DFT results

We ran GGA-PBEsol on YCuTe2 (space group C2/m) and found that its bulk modulus B is 49 GPa.

We ran PET-MAD-S 1.6 (machine-learned potential) on Rh7Zn (space group Fm-3m) and found that its bulk modulus B is 231 GPa.

We ran PET-OMAD-S (machine-learned potential) on WV3CN2 (space group Imm2) and found that its bulk modulus B is 286 GPa.

When ZnPtCoTi (space group F-43m) is calculated with GAM (remark: not the ground state), the bulk modulus B is 146 GPa.

When double perovskite Ba2MoNiO6 (space group Fm-3m) is calculated with CHGNet 0.3.0 (machine-learned potential) (remark: not the ground state), the bulk modulus B is 115 GPa.

We ran HSE on SrGeH6 (space group R-3m) and found that its bulk modulus B is 40 GPa.

When LiAlTiSe4 (space group I-4) is calculated with GGA-PBEsol, the bulk modulus B is 21 GPa.

We ran HSE on Al4Ti3Ru (space group P4/mmm) and found that its bulk modulus B is 141 GPa.

Measurements on FeN (P63/mmc) find a bulk modulus of 185 GPa (single crystal, single-crystal synchrotron XRD in a diamond anvil cell). When FeN (space group I4/mmm) is calculated with GGA-PBEsol, the bulk modulus B is 250 GPa.

When Cs2TeO2F4 (space group I4/mmm) is calculated with r²SCAN, the bulk modulus B is 17 GPa.

When CuPt3Co3 (space group Cm) is calculated with PET-OMat-S (machine-learned potential), the bulk modulus B is 185 GPa.

We ran PET-OMat-S (machine-learned potential) on W2Nb5 (space group I4/mmm) and found that its bulk modulus B is 200 GPa.

We ran N12 on Ga2CuV (space group P4/mmm) and found that its bulk modulus B is 145 GPa.

We ran r²SCAN on LuGe3 (space group Cmcm) (on the lattice of TiGe3) and found that its bulk modulus B is 152 GPa.

When BiTi2Hf2Sb (space group I4mm) is calculated with GGA-PBEsol, the bulk modulus B is 123 GPa.

When Al4Au4TeSe7 (space group Pm) is calculated with SevenNet-l3i5 (machine-learned potential), the bulk modulus B is 20 GPa.

When HfNa2F6 (space group P-31m) is calculated with GGA-PBEsol, the bulk modulus B is 45 GPa.

We ran GGA-PBEsol on TiNi5 (space group Cmmm) and found that its bulk modulus B is 220 GPa.

When Al3Pd2U (P6/mmm) is measured, the bulk modulus is 159 GPa (powder, 295 K, synchrotron XRD in diamond anvil cell). When Al3Pd2U (space group P6/mmm) is calculated with PBEsol+D3(BJ)-ATM (remark: not the ground state), the bulk modulus B is 144 GPa.

When Cs3SF (space group Pm-3m) is calculated with GGA-PBEsol, the bulk modulus B is 21 GPa.

When Ac2SeH4 (space group R-3m) (on the lattice of Ac2SH4) is calculated with HSE, the bulk modulus B is 77 GPa.

We ran MACE-MPA-0 (machine-learned potential) on Mo3Nb2 (space group R-3m) and found that its bulk modulus B is 272 GPa.

We ran PET-OMAD-S (machine-learned potential) on In3Hf5 (space group Cmmm) and found that its bulk modulus B is 96 GPa.

When PbAgLa2 (space group Fm-3m) is calculated with optB86b-vdW, the bulk modulus B is 55 GPa.

When K2LuYF8 (space group P4/mmm) is calculated with SevenNet-0 (machine-learned potential), the bulk modulus B is 65 GPa.

When Ga2SeTe2 (defect zincblende, semi-periodic 2D vacancy structures, F-43m) is measured, the bulk modulus is 40.5 GPa (powder, 300 K, high-pressure X-ray diffraction in diamond anvil cell). We ran GGA-PBEsol on Ga2SeTe2 (space group Imm2) and found that its bulk modulus B is 27 GPa.

When CsMg3CdAs3 (space group Pmm2) is calculated with GGA-PBEsol, the bulk modulus B is 29 GPa.

When Co2PdCuO4 (space group P2/m) is calculated with SevenNet-l3i5 (machine-learned potential), the bulk modulus B is 118 GPa.

When ZrW2TiC4 (space group C2/m) is calculated with PET-OMAD-S (machine-learned potential), the bulk modulus B is 284 GPa.

When CaLaGeSn (space group Amm2) is calculated with r²SCAN, the bulk modulus B is 55 GPa.

We ran HSE on MgLi3O (space group Pm-3m) and found that its bulk modulus B is 38 GPa.

We ran r²SCAN on VFeCoAg (space group Pmmm) (remark: doubtful: it relaxed to a cell whose proportions differ from the given one's by over 8%) and found that its bulk modulus B is 113 GPa.